Computed values

| compound | symmetry | system | theory | remark | result | experiment |
|---|---|---|---|---|---|---|
| scandium gallium aluminum nitride (Sc3Ga2Al2N7) | #160 | same cell size and shape as Sc3In2Al2N7 | HSE06 hybrid DFT | - | mean nearest-neighbour (NN) spacing 2.190 angstrom; mean distance d_avg of the 6 nearest atoms from the Ga site 2.196 angstrom | - |
| strontium iron selenide (SrFe2Se6) | #162 | under an applied pressure of 0.5 GPa | MS0 | doubtful | mean atomic volume 24 Å³ per atom | - |
| TlSiP | R3m | - | HSE06 hybrid DFT | - | mean atomic volume 24 Å³ per atom | - |
| lanthanum rhodium nickel arsenide (La2Rh4NiAs3) | #115 | - | r2SCAN meta-GGA | doubtful | spin polarization near the Fermi level -31.22 %; maximum local spin moment 0.702 μB | - |
| UAs | Pm-3m | - | DFT (PBEsol) | - | Debye temperature Θ_D from the average sound velocity 193.5 K | - |
| SiO2 | I41/amd | started as anatase | DFT (PBEsol) | without LO-TO splitting | ω_max(Γ) 916 cm⁻¹ | SiO2 (P42/mnm): highest zone-centre phonon 966.2 cm⁻¹ (Raman) |
| SiPd2 | #139 | applied [100]–[001] shear of +1.12% | r2SCAN meta-GGA | - | density of states within about 0.2 eV of the Fermi energy 0.333 states/eV per atom; elastic strain energy 0.355 meV/atom; shear stress τ 0.726 GPa | - |
| Zr2MnIr2NiAl2 | #115 | - | PBEsol+DMFT | - | highest long-lived on-site d-electron moment in the paramagnetic (PM) phase 0.707 μB; largest instantaneous d-shell moment m_inst 2.002 μB; quasiparticle mass enhancement 1.429 | - |
| intermetallic Ag2CuIn2 | #12 | (010) biaxial strain, ε = +3% | DFT (PBEsol) | - | density of states within about 0.2 eV of the Fermi energy 0.312 states/eV per atom; elastic strain energy 11.62 meV/atom; average of the two in-plane principal stresses (tension taken as positive) 3.104 GPa | - |
| hafnium molybdenum phosphide (HfMo6P4) | #187 | under an applied pressure of 1.5 GPa | DFT (PBEsol) | - | mean atomic volume 14 Å³ per atom | - |
| rhombohedral BiAlO3 | R3c | -1.2% uniaxial strain along [11-20] | DFT (PBEsol) | doubtful | harmonic average of the effective mass of holes over crystal directions 1.550 m_0 | - |
| sodium silver hafnium sulfide (NaAg3HfS4) | #44 | - | r2SCAN meta-GGA | - | m_e* 0.39 m_0 | - |